Simulation summary

When AlCrO4H2 (space group P-3m1) is calculated with r²SCAN, the calculated least direct gap is 3.28 eV.

We ran HSE06 on AgFe2GaTe4 (space group I-42m) and found that its calculated least direct gap is 2.00 eV.

We ran PBE on cesium orthoborate (space group Cc, no. 9) (spin polarization neglected) and found that its calculated least direct gap is 1.69 eV.

We ran HSE06 on Rb3STe2 (space group P-62m, no. 189) and found that its calculated least direct gap is 1.74 eV.

We ran PBE on magnesium sulfate (space group Pc, no. 7) and found that its calculated least direct gap is 5.45 eV.

We ran r²SCAN+U on CoFeO6Te (space group P4_2nm, no. 102) and found that its calculated least direct gap is 1.54 eV.

We ran HSE06 on Fe3Li2O8Sb (space group Cm, no. 8) and found that its calculated least direct gap is 3.04 eV, its density is 4.81 g/cm³ and its energy above competing phases is 73 meV/atom.

As measured, CsAu (Pm-3m) has an optical gap of 2.6 eV (optical absorption). We ran HSE06 on cesium auride (space group Pm-3m, no. 221) and found that its calculated least direct gap is 1.63 eV and its calculated band gap with spin-orbit coupling is 1.05 eV.

When AsFeNaO4 (space group P1, no. 1) is calculated with r²SCAN+U, the calculated least direct gap is 2.14 eV.

When Cl4CrKRb (space group P2_1, no. 4) is calculated with r²SCAN+rVV10, the calculated least direct gap is 1.84 eV.

We ran HSE06 on AgBa2O6Re (space group R-3, no. 148) and found that its calculated least direct gap is 2.67 eV.

Experiment gives Li3AlN2 (cubic, Ia-3) a band gap of 4.4 eV. When lithium aluminum nitride (space group Ibam, no. 72) is calculated with r²SCAN, the calculated least direct gap is 4.15 eV.

When BiCs2In (space group R3, no. 146) is calculated with HSE06, the calculated least direct gap is 0.44 eV and the calculated band gap with spin-orbit coupling is 0.00 eV.

In experiments on MgCl2 (R-3m), the band gap is 9.2 eV. We ran HSE06 on beta-magnesium chloride (space group P-3m1, no. 164) and found that its calculated least direct gap is 6.92 eV.

When Fe2Na3O6Tl (space group C2/m, no. 12) is calculated with r²SCAN+U, the calculated least direct gap is 2.13 eV.

When LuRbS2 (space group P6_3/mmc, no. 194) is calculated with r²SCAN+rVV10, the calculated least direct gap is 3.03 eV.

We ran HSE06 on BiCs2I6In (space group C2/m, no. 12) and found that its calculated least direct gap is 1.03 eV.

We ran HSE06 on CuGaI4 (space group P-42c, no. 112) and found that its calculated least direct gap is 2.73 eV.

When vacancy-ordered double perovskite rubidium hexachloroplatinate (space group Fm-3m, no. 225) is calculated with PBE, the calculated least direct gap is 1.89 eV.

When ordered ReI1.5Cl2.5 (space group P2/c, no. 13) is calculated with r²SCAN+rVV10, the calculated least direct gap is 1.21 eV.

When BaFeO5Sr3 (space group Cmcm, no. 63) is calculated with r²SCAN+U, the calculated least direct gap is 2.30 eV.

When PaSiN3 (space group Pnma) is calculated with HSE06, the calculated least direct gap is 2.51 eV.

We ran HSE06 on F6LuTl (space group P-6, no. 174) and found that its calculated least direct gap is 5.21 eV.

We ran HSE06 on NbBe2H9 (space group P-6) and found that its calculated least direct gap is 4.85 eV.